PBE+D3 predicts that AlBNSb (P-6m2, hexagonal) has an elastic modulus C44 of 5.81 GPa and a ν_H of 0.292.
r2SCAN meta-GGA predicts that rock-salt yttrium monoselenide (biaxially strained by +2.4% in the (001) plane) has an atomic volume of 25 Å³/atom. When unstrained YSe (Fm-3m) is measured, the volume is 23.19 Å³/atom (diffraction).